First-principles data

| Compound | Space group | Method | Remark | Result | expt. |
|---|---|---|---|---|---|
| BeCo47Si23B | Pm, #6 | r²SCAN | the magnetic order is undecided | highest magnetic moment on any atom 1.18 μB; μ_0M_s 0.55 T; unsigned degree of spin polarisation at EF 27 %; energy gain of the FM state over the most stable alternative spin configuration 3 meV per magnetic atom | - |
| Sc2La2BaSi2S | P4/nmm, #129 | r²SCAN | the magnetic order is undecided | highest magnetic moment on any atom 0.28 μB; μ_0M_s 0.08 T; unsigned degree of spin polarisation at EF 55 %; energy gain of the FM state over the most stable alternative spin configuration 0.0 meV per magnetic atom | - |
| barium cuprate | Cmcm, #63 | r2SCAN+U+rVV10 | - | highest magnetic moment on any atom 0.55 μB; μ_0M_s 0.00 T; energy gain of the FM state over the most stable alternative spin configuration -170 meV per magnetic atom | - |
| Ru2CuO6 | P321, #150 | r²SCAN | the magnetic order is undecided | highest magnetic moment on any atom 0.98 μB; μ_0M_s 0.14 T; unsigned degree of spin polarisation at EF 48 % | - |
| Al5V2Ge | P4/mmm, #123 | r²SCAN | - | highest magnetic moment on any atom 1.35 μB; μ_0M_s 0.00 T; unsigned degree of spin polarisation at EF 0.00 %; energy gain of the FM state over the most stable alternative spin configuration -37.9 meV per magnetic atom | - |
| GaCu3Sc6 | P4/nmm, #129 | r²SCAN | the magnetic order is undecided | highest magnetic moment on any atom 0.64 μB; μ_0M_s 0.09 T; unsigned degree of spin polarisation at EF 8 %; energy gain of the FM state over the most stable alternative spin configuration -4 meV per magnetic atom | - |
| Co4Ge | I4/m | r²SCAN | - | highest magnetic moment on any atom 2.12 μB; μ_0M_s 1.38 T; unsigned degree of spin polarisation at EF 44 %; energy gain of the FM state over the most stable alternative spin configuration 60 meV per magnetic atom | - |
| Ba2EuReO6 | Fm-3m | r²SCAN | - | highest magnetic moment on any atom 6.29 μB; μ_0M_s 0.61 T; unsigned degree of spin polarisation at EF 100 %; energy gain of the FM state over the most stable alternative spin configuration 4 meV per magnetic atom | - |
| In3Se4S | P3m1 | r2SCAN+rVV10 | the magnetic order is undecided | highest magnetic moment on any atom 0.35 μB; μ_0M_s 0.06 T; unsigned degree of spin polarisation at EF 98 %; energy gain of the FM state over the most stable alternative spin configuration 0.0 meV per magnetic atom | - |
| Ba2Sr2Ni8CrV7O32 | P1 | r2SCAN+U | - | highest magnetic moment on any atom 1.68 μB; μ_0M_s 0.00 T; energy gain of the FM state over the most stable alternative spin configuration -24 meV per magnetic atom | - |
| AlMnNaO4 | Pmmn, #59 | r²SCAN | - | highest magnetic moment on any atom 2.55 μB; μ_0M_s 0.00 T; energy gain of the FM state over the most stable alternative spin configuration -5 meV per magnetic atom | - |
| CoTe3 | Im-3, #204 | r2SCAN+rVV10 | - | highest magnetic moment on any atom 1.51 μB; μ_0M_s 0.17 T; unsigned degree of spin polarisation at EF 99 %; energy gain of the FM state over the most stable alternative spin configuration 52 meV per magnetic atom | - |
| NaTi5O4 | P63/mmc | r2SCAN+rVV10 | the magnetic order is undecided | highest magnetic moment on any atom 0.20 μB; μ_0M_s 0.11 T; unsigned degree of spin polarisation at EF 61 %; energy gain of the FM state over the most stable alternative spin configuration 0.0 meV per magnetic atom | - |
| Fe3Pt | P4/mmm | r²SCAN | - | highest magnetic moment on any atom 3.34 μB; μ_0M_s 2.04 T; unsigned degree of spin polarisation at EF 47 %; energy gain of the FM state over the most stable alternative spin configuration 26 meV per magnetic atom | Fe0.75Pt0.25 (Pm-3m): saturation moment per atom 2.15 μB; Fe3Pt (ordered fcc, Pm-3m): ordered moment 2.7 μB (for Fe) |
| Co2FeSi3 | Pnma, #62 | r²SCAN | - | highest magnetic moment on any atom 1.73 μB; μ_0M_s 0.00 T; unsigned degree of spin polarisation at EF 0.00 %; energy gain of the FM state over the most stable alternative spin configuration -19 meV per magnetic atom | - |
| RbFeSe2O6 | R-3, #148 | r2SCAN+U+rVV10 | - | highest magnetic moment on any atom 4.04 μB; μ_0M_s 0.00 T; energy gain of the FM state over the most stable alternative spin configuration -12 meV per magnetic atom | - |